* zinc-blende SrO (space group F-43m): rigid-ion Morse (force field) (remark: without LO-TO splitting) highest phonon wavenumber at q = 0 (without LO–TO splitting) 318 cm-1 [observed: SrO (Fm-3m): highest zone-centre phonon 227 cm⁻¹ (infrared dielectric response)]